Simulation summary

tetragonal FePtNi6 (P4/mmm), -4.5% biaxial strain parallel to (001) by DFT (PBEsol) -> volume 10.7 Å³/atom
orthorhombic Ba4Ti2PtO10 (Cmce), +3% uniaxial strain parallel to [010] by optB88-vdW -> calculated smallest direct gap 2.017 eV
monoclinic ordered Sc2Se1.5Te1.5 (Cm) by PBE+D3(BJ) -> volume 23.5 Å³/atom
tetragonal BeFeNi2 (P4/mmm), +2.25% biaxial strain in (001), no Poisson relaxation by PET-OMat-S (machine-learned potential) -> energy relative to the unstrained cell 12.72 meV/atom, mean in-plane stress, positive in tension 8.369 GPa
beta-trisilicon tetranitride by WC -> hole mass (harmonic mean over directions) 1.002 m_e
tetragonal Nd2NiO4 (I4/mmm) by r2SCAN+rVV10 (remark: not the ground state) -> largest spin moment on one atom 2.978 μB; vs measured: Nd2NiO4 (P42/ncm): ordered moment = 3.2 μB (for Nd, at 1.5 K, by neutron diffraction, on a polycrystal)
tetragonal elemental iron (Fe) (I4/mmm) by LAK -> net moment 0.00 μB/atom; vs measured: Fe (bct, I4/mmm): saturation moment per atom = 2.2 μB (40 K, 0.8 nm film on MgO(001), Au capped, polarised neutron reflection)
orthorhombic CoNiB2 (Amm2), +3% biaxial strain parallel to (001) by PET-MAD-S 1.6 (machine-learned potential) -> volume 8.0 Å³/atom
orthorhombic Na6CSe (Pmmm) by WC -> volume 28.5 Å³/atom
rhombohedral GaAlAsSb (R3m), +1% biaxial strain parallel to (0001) by PBE+D3(BJ) -> energy relative to the unstrained cell 2.029 meV/atom, mean in-plane stress, positive in tension 1.210 GPa
GdFe6Si6 (P6/mmm) by PBE+U -> largest spin moment on one atom 6.960 μB
monoclinic ZrW2TiSi4 (Pm), -1.5% biaxial strain parallel to (001) by WC -> density of states within about 0.2 eV of the Fermi level 0.693 states/eV per atom